First-principles data

Task: estimate the G0W0 from r²SCAN result for BiSbSe3 (Pnma) (start: r²SCAN, carriers: holes).
Answer: single-shot GW effective mass of holes in the lightest direction 0.91 m_0, mh* (G0W0, heaviest direction) 1.88 m_0, assured valence-band density of states effective mass in the G0W0 approximation 2.82 m_0, G0W0 Fermi surface complexity factor for holes 3.2 and assured Fermi surface complexity factor for holes from G0W0 3.2

Q: What does DFT-r2SCAN give for Zr3C2N (P-3m1)?
A: The magnetic moment per atom is 0.00 μ_B/atom.

Task: estimate the DFT-r2SCAN result for Ba3(BO3)As(10-13) surface (P6_3/mmc, no. 194) (remark: may be polar).
Answer: specific surface energy 0.71 J/m2

Task: estimate the r²SCAN+rVV10 result for SrBi2Te4 (R-3m, no. 166).
Answer: Raman shift of the strongest line above 50 cm⁻¹ 107 cm^-1, differential Raman cross-section per unit volume of the most intense peak above 50 cm⁻¹ 54936.8 10⁻⁹ per cm and steradian, combined scattering efficiency of all Raman peaks above 50 cm⁻¹ (longitudinal optical phonons omitted) 100923 10⁻⁹ per cm and steradian, area fraction of the strongest peak in the Raman spectrum 54 % and frequency of the highest optical mode at q = 0 neglecting LO–TO splitting 148 cm^-1

Task: estimate the DFT-r2SCAN result for CuIn5S8 (F-43m).
Answer: theoretical bandgap energy 0.37 eV
In the lab, CuIn5S8 (alloy, Fd-3m) shows a band gap of 1.35 eV (0 K, intrinsic resistivity and Hall effect).

Q: What does DFT-HSE06 give for ZrMo2O8 (C2/c, no. 15)?
A: The mean atomic volume is 13.1 A^3/atom.
In the lab, it shows a volume of 13.00 Å³/atom (diffraction).

Task: estimate the r²SCAN+rVV10 result for Tl2GeS3 (P-1, no. 2).
Answer: shear modulus 9 GPa and modulus of elasticity 24 GPa

Q: What does DFT-r2SCAN give for inverse trirutile Cr2WO6 (P4_2/mnm, no. 136) (remark: without LO-TO splitting)?
A: The highest optical phonon frequency at Γ is 848 cm^-1.

Task: estimate the Boltzmann equation in r²SCAN result for Cs2SnGe3O9 (P6_3/m, no. 176).
Answer: Wigner coherence term as a fraction of the total lattice thermal conductivity at 300 K (r2SCAN, Boltzmann transport) 22.77 %, ratio of maximum to minimum directional lattice thermal conductivity at 300 K from the Boltzmann transport equation with the r2SCAN functional 1.43, lowest directional κL at 300 K (r2SCAN, phonon BTE) 1.65 W/mK, mean relative phonon linewidth at 300 K (BTE, r2SCAN) 3.33 % and average κL (r2SCAN, 300 K) 1.89 W/mK

Task: estimate the DFT-r2SCAN result for Pb5Zr3Ti2O15 (Cm, no. 8).
Answer: magnetic moment per atom 0.00 μ_B/atom

Task: estimate the r²SCAN+rVV10 result for shandite-type Ni3Tl2S2(0001) surface.
Answer: work function 4.49 eV

Task: estimate the DFT-r2SCAN result for B-type Sc2O3 (C2/m, no. 12).
Answer: magnetic moment per atom 0.00 μ_B/atom

Task: estimate the r²SCAN, for the best-conducting or the mean polarisation result for Ti6Al2C (P-3m1) (remark: above a zero of ε1 at 0.65 eV that is too damped to count).
Answer: lowest plasmon energy for the most conductive or the average polarisation 17.66 eV

Q: What does DFT-r2SCAN give for ordered Mg0.8Hg0.2S (R3m, no. 160)?
A: The ε∞ (r2SCAN) is 4.47.

Q: What does r²SCAN+rVV10 give for Ag2In2TeS3 (C2, no. 5)?
A: The calculated density is 5.29 g cm⁻³, the ΔE vs. competing phases is 41 meV per atom and the cohesion energy is 3.38 eV per atom.

Task: estimate the DFT-r2SCAN result for Nb3Cu (P4/nmm, no. 129).
Answer: r2SCAN electron-phonon resistivity at 300 K in the lowest-resistivity direction, including any SOC correction 20.74 uOhm cm